DFT results

CuC2S2O6F6 (space group P-1) by r²SCAN+rVV10 → volume per atom 12 A^3/atom; vs experiment: volume = 13.02 Å³/atom (diffraction)
tetragonal CoMn₂O₄ (space group I4₁/amd) by r²SCAN+U → volume per atom 11 A^3/atom
alpha-CaZn₂(PO₄)₂ by r2SCAN → volume per atom 13 A^3/atom
monoclinic Ge₂SiAs₃ (space group C2/m) by r²SCAN+rVV10 → volume per atom 23 A^3/atom
CoSnO3 (space group R3c) by r²SCAN+U → volume per atom 11 A^3/atom
orthorhombic Sr₂CaO₃ (space group Fddd) by r2SCAN → volume per atom 16 A^3/atom
Ag3TiSe4 (space group P-43m) by r²SCAN+rVV10 → volume per atom 29 A^3/atom
orthorhombic CaMn₂PN (space group Cmcm) by r2SCAN → volume per atom 15 A^3/atom